Simulation summary

Calculations on ruthenium nickel silicide (RuNi3Si8) (space group P4/mmm) with GGA-PBE yield a density of 5.026 g/cm³, a mean distance to the nearest neighbour of 2.361 Å, a lattice constant a of 3.890 Å, a lattice constant c of 10.96 Å and a mean distance from the Ru site to its 8 nearest neighbours of 2.432 Å.
Calculations on HfNb3O8 (space group C2/m) with SCAN (remark: doubtful: it includes the strain energy of another functional's geometry) yield a formation energy of -2.91 eV per atom.
Calculations on scandium yttrium aluminum oxide (ScY2AlO6) (space group R3) with GGA-PBEsol yield a shear modulus (Hill average) of 74.27 GPa, a Young's modulus (Hill average) of 194.3 GPa, an elastic constant C11 of 308.5 GPa, an elastic constant C12 of 152.4 GPa and an elastic constant C13 of 111.1 GPa.
Experiment gives V2O5 (Pmmn) a smallest direct gap of 2.3 eV (powder, diffuse reflectance). Calculations on α-V2O5 (space group Pmmn) with MS2 yield a computed smallest direct gap of 2.274 eV.
Calculations on intermetallic FeIrNi (space group Imm2) with GGA-PBEsol (remark: not the ground state; doubtful) yield a density of 14.75 g/cm³, a mean distance to the nearest neighbour of 2.491 Å, a lattice constant a of 2.600 Å, a lattice constant b of 3.522 Å, a lattice constant c of 7.543 Å and a mean distance from the Ir site to its 12 nearest neighbours of 2.535 Å.
With r2SCAN meta-GGA, we obtain for potassium copper tantalum selenide (KCu2TaSe4) (space group Ama2) (under biaxial strain of +1% in the (010) plane) an energy relative to the unstrained cell of 0.681 meV/atom and a mean in-plane stress, positive in tension of 0.514 GPa.
With GGA-PBEsol, we obtain for cubic TaAgO3 a density of states within about 0.2 eV of the Fermi level of 1.305 states/eV per atom.
With GGA-PBEsol, we obtain for spinel MgGa2O4 (space group Fd-3m) (-3% biaxial strain in the (001) plane, other dimensions held) an energy relative to the unstrained cell of 24.99 meV/atom and a mean in-plane stress, positive in tension of -13.14 GPa.